[Boltzmann equation in r2SCAN+rVV10, with Ga's mass set to 27] ordered Ga0.2Al0.8P (space group Cmc2_1), temperature: 300, grain: 20, mass of: Ga, mass: 27.0: share of the lattice thermal conductivity that is tunnelling between modes at 300 K by the Boltzmann equation in r2SCAN, with one element's mass changed = 1.40 %, share of the heat-carrying phonons' scattering that is by four-phonon collisions at 300 K by the Boltzmann equation in r2SCAN, with one element's mass changed = 8.9 %, free path beyond which half of the heat is carried at 300 K by the Boltzmann equation in r2SCAN, with one element's mass changed = 319.4 nm, lattice thermal conductivity along a at 300 K by the Boltzmann equation in r2SCAN, with one element's mass changed = 67.60 W/(m K), lattice thermal conductivity along b at 300 K by the Boltzmann equation in r2SCAN, with one element's mass changed = 84.30 W/(m K), lattice thermal conductivity along c at 300 K by the Boltzmann equation in r2SCAN, with one element's mass changed = 80.20 W/(m K)
[r2SCAN+U] Zn3MoO4 (space group P-4m2): largest atomic moment = 2.03 μB, magnetisation = 0.00 T, lead of parallel spins over the best other order = -423 meV per magnetic atom
[r2SCAN+U] CuSO4 (space group Pnma), temperature: 300: share of the heat-carrying phonons' scattering that is by four-phonon collisions at 300 K by the Boltzmann equation in r2SCAN+U = 22.1 %, free path beyond which half of the heat is carried at 300 K by the Boltzmann equation in r2SCAN+U = 9.2 nm
[r2SCAN] CsBaSb (space group Pnma), (201) slab: surface energy = 0.33 J/m²
[HSE06] CsZnP (space group Cmcm): calculated least direct gap = 1.59 eV, calculated band gap with spin-orbit coupling = 1.59 eV, density = 2.81 g/cm³, energy above competing phases = 51 meV/atom
[r2SCAN] K3SrScTi3O10 (space group Pm): volume = 15.4 Å³ per atom
[r2SCAN+U, with HSE06's ε∞] triclinic CuWO4 (space group P-1): highest vibration at Γ, with the longitudinal shift = 954 cm⁻¹, static birefringence = 1.02
[r2SCAN] Fe3O2(O2)3 (space group R-3m): volume = 10.6 Å³ per atom
[Boltzmann equation in the hybrid HSE06] ordered HgGe0.5Si0.5P2 (space group I-4): share of the lattice thermal conductivity that is tunnelling between modes at 300 K by the Boltzmann equation in HSE06 = 1.48 %, ratio of the best direction's lattice thermal conductivity to the worst's at 300 K by the Boltzmann equation in HSE06 = 1.24, lattice thermal conductivity in its worst direction at 300 K by the Boltzmann equation in HSE06 = 3.14 W/(m K), mean width of the phonons, as a share of their frequency, at 300 K by the Boltzmann equation in HSE06 = 1.04 %, mean lattice thermal conductivity in HSE06 at 300 K = 3.6 W/(m K)
[r2SCAN] Mn3Al2Si4 (space group I4/mmm): formation energy = -0.26 eV per atom
[HSE06] Cu2AgSnP7 (space group P-1): volume = 18.6 Å³ per atom
[r2SCAN] Be7B3 (space group Im-3m): volume = 7.6 Å³ per atom
[r2SCAN] CoAlB4 (space group Cmmm): volume = 8.1 Å³ per atom
[r2SCAN] CaBi2O6 (space group P4_2/mnm): formation energy = -1.45 eV per atom
[r2SCAN] Sn2Ge3PI (space group Fdd2): density = 5.44 g/cm³, energy above competing phases = 176 meV/atom, cohesive energy = 3.22 eV/atom
[r2SCAN+rVV10] K2AgInP2 (space group Ibam): density = 4.03 g/cm³, energy above competing phases = 41 meV/atom, cohesive energy = 2.88 eV/atom
[r2SCAN] Co3PtGa5 (space group R3m): magnetic moment = 0.00 μB per atom
[r2SCAN] SrIrO3 (space group Cmcm), (131) slab: work function = 3.69 eV; vs experiment: SrIrO3 (orthorhombic perovskite, Pnma): work function = 5.3 eV (film, XPS secondary electron cut-off)
[perturbation theory (r2SCAN)] TlInSe2 (space group R3m), temperature: 300, bands: hse06, carriers: electrons, doping: 19: electronic permittivity, as AMSET was given it = 10.8
[HSE06] Nb2I5Br (space group Pmmn): calculated band gap = 1.17 eV
[r2SCAN] CaNiCo2O6 (space group P6_3/m): magnetic moment = 0.00 μB per atom
[HSE06] ordered ZnSe0.2S0.8 (space group I-4), temperature: 300: lattice thermal conductivity in its best direction at 300 K by the Boltzmann equation in HSE06 = 23.42 W/(m K), mean lattice thermal conductivity with one isotope of each element at 300 K by the Boltzmann equation in HSE06 = 24.17 W/(m K), share of the heat-carrying phonons' scattering that is by four-phonon collisions at 300 K by the Boltzmann equation in HSE06 = 15.0 %, free path beyond which half of the heat is carried at 300 K by the Boltzmann equation in HSE06 = 263.3 nm, lattice thermal conductivity along a at 300 K by the Boltzmann equation in HSE06 = 23.42 W/(m K), lattice thermal conductivity along b at 300 K by the Boltzmann equation in HSE06 = 23.42 W/(m K)
[r2SCAN+U] Cu2Pt2O3 (space group I4_1/amd): shear modulus = 27 GPa, Young's modulus = 78 GPa
[r2SCAN] Sr4Ni3H12 (space group Im-3m): volume = 10.6 Å³ per atom
[r2SCANh] BaTi2O3F4 (space group Fmm2): formation energy = -3.68 eV per atom
[PBEsol, with HSE06's band energies] CdZnTe2 (space group I-42d): acoustic phonons' share of the holes' resistance, to the nearest 5% = 10 %, momentum relaxation time of holes = 42 fs, hole mobility along c, where the crystal is tetragonal, trigonal or hexagonal = 150 cm²/(V s), hole mobility from full matrix elements, along the best axis = 150 cm²/(V s), size of the Seebeck coefficient with 10¹⁸ holes per cm³, by that model = 430 μV/K, holes' density-of-states mass on HSE06's bands = 0.61 mₑ
[r2SCAN] BeGeN2 (space group Pmc2_1): lattice thermal conductivity along a at 300 K by the Boltzmann equation in r2SCAN = 116.08 W/(m K), lattice thermal conductivity along b at 300 K by the Boltzmann equation in r2SCAN = 56.17 W/(m K), lattice thermal conductivity along c at 300 K by the Boltzmann equation in r2SCAN = 60.84 W/(m K), free path beyond which half of the heat is carried at 300 K by the Boltzmann equation in r2SCAN = 184.4 nm, mean lattice thermal conductivity with one isotope of each element at 300 K by the Boltzmann equation in r2SCAN = 101.27 W/(m K), share of the heat-carrying phonons' scattering that is by four-phonon collisions at 300 K by the Boltzmann equation in r2SCAN = 1.0 %
[r2SCAN] TiNbB2 (space group Amm2): formation energy = -0.88 eV per atom
[r2SCAN+rVV10] rutile NbO2 (space group P4_2/mnm), (110) slab: work function = 4.03 eV
[r2SCAN+rVV10] Hg2SnS2Br2 (space group P21/c): calculated Kane energy of the transition across the least direct gap = 0.03 eV
[r2SCAN+rVV10] Ca2Y3Te4F2 (space group P-3m1): density = 5.35 g/cm³, energy above competing phases = 86 meV/atom, cohesive energy = 4.95 eV/atom, states at Fermi level = 0.36 per eV per atom
[PBEsol] MgPdSn (space group F-43m), wavelength: 633, thickness: 10: redness a* = 1, yellowness b* = 57, chroma C* = 57, share of sunlight that a flat surface absorbs = 23 %, transmittance of daylight through a film 10 nm thick = 72 %, width of the hyperbolic range of photon energy = 0.00 eV